At the PBEsol level, La substituting for Sr in Sr2TiNbO6 (I4/m) (1 in 6) shows an average DOS within approximately ±0.4 eV of the Fermi level of 0.248 states/eV per atom.

At the revPBE+D3(BJ) level, Sb(Sn) (site 4 of 4) in ordered SnS1.75Se0.25 (Pm) (on 1 of 8 sublattice sites) (remark: doubtful: the moment doesn't fit the electron count, so bands are partly filled on this k-mesh) shows a net magnetic moment of the simulation cell (spin only) of 0.550 μB and a max. atomic spin moment m_s of 0.089 μB.

According to r2SCAN+rVV10, the (11-20) surface of Ca3S2Se (P-6m2) (6.0 Å film) has an ionization potential of 4.56 eV.

According to HSE06@PBE, the (110) surface of Al2PAs (Pmn21) (10.2 Å film) has a calculated bandgap energy of 2.44 eV.

At the LDA level, Ga(Si) (next to 4 Mo, 5 Si and 1 W) in WMo2Si6 (C222) (on 1 of 24 sublattice sites) shows a calculated ε(lowest unoccupied) − ε(highest occupied) of 0.000 eV.

According to r²SCAN, B20 PtAl (P213) has an average volume per atom of 14.5 Å3/atom.

According to PBE, ordered Sn0.5Si0.5O2 (I-4) has a calculated bandgap energy of 3.44 eV.

According to PET-OMAD-S+D3(BJ) (machine-learned potential), ordered SnS1.5Se0.5 (R-3m) has a formation energy from the elements of -0.53 eV atom⁻¹.

At the GW (G₀W₀@PBE) level, Al4AsP3 (P-43m) shows a calculated bandgap energy of 1.91 eV.

According to CHGNet 0.3.0 (machine-learned potential), rocksalt hafnium nitride has an average volume per atom of 11.6 Å3/atom. In experiments on it, the volume is 11.53 Å³/atom (diffraction).

At the LDA level, a sheet of orthorhombic GeS (Pnma) (1 layer) shows an E_vac − E_CBM of 3.65 eV. Experimentally, GeS (Pnma) has an electron affinity of 4.11 eV (photoemission ionisation energy minus band gap).

According to PBE, a (111)-oriented surface of Al3Ag (Pm-3m) (18.8 Å thick film) has an average nearest-neighbour interatomic distance of 2.874 Å, a slab thickness between the outermost nuclei of 16.91 Å and a closest atom–atom distance of 2.861 Å.